Benchmark for Ho2CuB8O16 (Pbam)

Volume: calculated: r²SCAN+U 9.73 Å³/atom; r²SCAN 9.73 Å³/atom | lab: 9.81 Å³/atom (diffraction)